* Li8 O6 Ti1 (P6₃cm): DFT (LDA) V/N 9.0 Å³/atom
* Ag1 Cu1 In4 (I422), +2% [001] uniaxial strain: DFT-r2SCAN (remark: doubtful) E_strained − E_unstrained 1.089 meV/atom
* Ba2 Hf1 O6 Ta1 (P4/mmm): DFT-PBE (remark: doubtful: the k-mesh, or the interpolation on it, may be too coarse) DOS within ~0.2 eV of E_F 0.202 states/eV per atom
* Bi1 Cs3 (Fm-3m): HSE06@PBE theoretical bandgap 1.01 eV [measured: band gap 0.55 eV (β)]
* ordered Sn₀.₅Ge₀.₅Se (Pmn2₁), +1.6% biaxial strain parallel to (010), zero out-of-plane strain: WC CBM effective mass 0.28 m_0
* TiGeC2 (P63mc), -0.8% biaxial strain in the (0001) plane: DFT (LDA) V/N 12.0 Å³/atom
* Sn3S4Se2 (P-3m1), -1.5% biaxial strain in the (0001) plane: MACE-MPA-0+D3(BJ) (machine-learned potential) V/N 23.1 Å³/atom
* SnSi3C2Ge2 (P3m1): GFN1-xTB (tight binding) V/N 16.5 Å³/atom
* MnTiO₃-I, -1.5% biaxial strain parallel to (0001): PET-OMat-S (machine-learned potential) V/N 11.1 Å³/atom [measured: unstrained MnTiO3 (R-3): volume 10.89 Å³/atom (diffraction)]
* TiMo2ReS8 (Pmm2): DFT (LDA) (remark: doubtful: it includes the strain energy of another functional's geometry) E_form -0.99 eV per atom
* Co3 Fe1 S8 (R-3): DFT-r2SCAN DOS within ~0.4 eV of E_F 0.309 states/eV per atom, spin polarization near E_F 91.70 %, highest spin moment of any atom 1.010 Bohr magnetons
* Hg1 S1 Te2 Zn2 (P3m1): PET-MAD-S 1.6 (machine-learned potential) G_H 20.44 GPa, aggregate Young's modulus Y (VRH) 53.77 GPa, stiffness matrix element C11 75.05 GPa, stiffness matrix element C12 32.82 GPa, stiffness matrix element C13 31.84 GPa, stiffness matrix element C33 96.63 GPa